Calculated properties

- Ni9TiHf2 [R-3m, #166]: DFT-r2SCAN bulk modulus K 204 GPa
- KFeO2 [Pna21]: r2SCAN+U enthalpy of formation -1.72 eV atom⁻¹; vs experimental value: KFeO2 (Pbca): formation enthalpy -691 kJ/mol, or -1.79 eV/atom (298 K, thermochemical tables)